Simulation summary

## Cd₂BiCl in R3̄m, rhombohedral
PET-OMat-S (machine-learned potential) results
volume: 29.4 A^3/atom

## La₂ZnHfO₆ in Fm3̄m, cubic
DFT-PBEsol results
formation energy per atom: -2.96 eV per atom

## Rb₂FBr in P4/mbm, tetragonal, pressurized to 8 GPa
r²SCAN+D3(BJ)-ATM results
orientationally averaged electronic relative permittivity εr,∞: 2.667

## CuInO2 in P3m1, -1.5% biaxial strain in the (0001) plane
DFT (LDA) results
volume: 13.1 A^3/atom
measured: unstrained CuInO2 (R-3m): volume = 13.60 Å³/atom (diffraction)

## ScGaAlN₃ in Imm2, orthorhombic, +2% equibiaxial strain in (001)
GW (G0W0 from PBEsol) results
computed direct gap Eg,dir: 3.064 eV

## wurtzite GaP, +1% equibiaxial strain in (0001)
DFT-PBE results
computed direct gap Eg,dir: 1.124 eV
measured: GaP (wurtzite, P63mc): band gap = 2.13 eV (nanostructure, 4 K)

## RuPtPdNi in Pmmm
DFT-PBE results
volume: 14.0 A^3/atom

## Nd₂NiO₄ in I4/mmm, tetragonal
DFT-r2SCAN results
remark: not the ground state
largest single-site spin moment (m_max): 2.981 Bohr magnetons
measured: Nd2NiO4 (P42/ncm): ordered moment = 3.2 μB (for Nd, at 1.5 K, by neutron diffraction, on a polycrystal)